Simulation summary

Within r2SCAN+U, CoMnF6 in P21/c is found to have a magnetic moment of 0.75 μ_B/atom.

Within r2SCAN+rVV10, orthorhombic SnHgAg2S4 in Pmn21 is found to have a formation energy per atom of -0.29 eV/atom.

orthorhombic SnCdSBr2 in Cmcm was studied in G0W0 with the Bethe-Salpeter equation (from r2SCAN), where its computed optical gap E_opt from G_0W_0 plus the Bethe-Salpeter equation equals 3.22 eV, its G0W0-BSE energy of the first direct exciton equals 3.31 eV and its computed excitonic binding energy entering the optical bandgap equals 0.27 eV. Experimentally, SnCdSBr2 (orthorhombic) has a band gap of 2.72 eV.

Within r²SCAN, orthorhombic CrLiSe2 in Cmmm is found to have a theoretical density of 4.87 g cm⁻³, a cohesive energy of 3.59 eV/atom and a N(EF) of 0.106 per eV per atom.

hexagonal Hf5Si3 in P63/mcm (compare: mixture) was studied in LDA against the same mixture, where its LDA energy relative to the mixture of competing phases equals 35 meV per atom.

orthorhombic ZnPdSc in Cmcm was studied in r²SCAN, where its formation energy per atom equals -0.74 eV/atom.

CaBe4CN2 in R-3m was studied in r²SCAN, where its magnetic moment equals 0.00 μ_B/atom.

tetragonal Al8Fe4Nb in I4/mmm was studied in r²SCAN, where its theoretical density equals 4.93 g cm⁻³, its formation energy with respect to competing phases equals 22 meV per atom, its cohesive energy equals 4.44 eV/atom and its N(EF) equals 0.44 per eV per atom.

Within r²SCAN, rhombohedral Sn2Ni2TiSc in R3m is found to have a magnetic moment of 0.00 μ_B/atom.

Within r²SCAN, tetragonal AlRhMn2 in I4/mmm is found to have a magnetic moment of 0.00 μ_B/atom.

Within HSE, monoclinic Zr3Sc4S12 in P2/m is found to have a computed lowest direct bandgap of 1.63 eV.

Tm3O3ICl2 in C2/m was studied in GGA-PBE (remark: 4f levels left out), where its computed VBM–CBM gap equals 4.59 eV.

GaNbMoO7 in R3m was studied in r²SCAN, where its theoretical density equals 3.04 g cm⁻³ and its cohesive energy equals 5.81 eV/atom.

rhombohedral V4Hf5MgF30 in R-3 was studied in r2SCAN+U (remark: the magnetic order is undecided), where its highest magnetic moment on any atom equals 2.28 μB, its magnetisation μ0M equals 0.00 T and its lowest energy among non-FM spin configurations, referenced to FM equals -1 meV per magnetic atom.

Within r²SCAN, cubic CoPaGe in F-43m is found to have an average sound velocity vm of 2.58 km s⁻¹, a maximum sound velocity over all directions of 5.24 km s⁻¹, a min. single-crystal sound speed (all directions) of 1.92 km s⁻¹, a Zac (polycrystalline) of 49.2 MRayl and a Cahill minimum thermal conductivity κ_min at 300 K of 0.68 W m⁻¹ K⁻¹.

Within HSEsol, triclinic CdMg3CaTe5 in P1 is found to have a computed VBM–CBM gap of 2.98 eV.

orthorhombic metavanadic acid in Pnma was studied in r2SCAN+rVV10, where its magnetic moment equals 0.00 μ_B/atom.

triclinic Re3CuTe4Br2 in P-1 was studied in HSE, where its computed VBM–CBM gap equals 1.17 eV.

cubic AlVTi2 in Fm-3m was studied in GGA-PBE, where its magnetic moment equals 0.34 μ_B/atom.

orthorhombic bromine(I) chloride in Cmcm was studied in rev-vdW-DF2, where its volume per atom equals 28.6 Å³ per atom.

Within r²SCAN, RbAgC2 in P-6m2 is found to have a theoretical density of 2.74 g cm⁻³, a formation energy with respect to competing phases of 412 meV per atom and a cohesive energy of 4.33 eV/atom.

CsMnF4 in P4/mbm was studied in r²SCAN, where its volume per atom equals 16.9 Å³ per atom. In experiments on CsMnF4 (P4/nmm), the volume is 16.66 Å³/atom (diffraction).

RbGaF4 in Pmmn was studied in r²SCAN, where its volume per atom equals 14.6 Å³ per atom.

Cd2CoFeO6 in P21/c was studied in r2SCAN+U, where its volume per atom equals 10.5 Å³ per atom.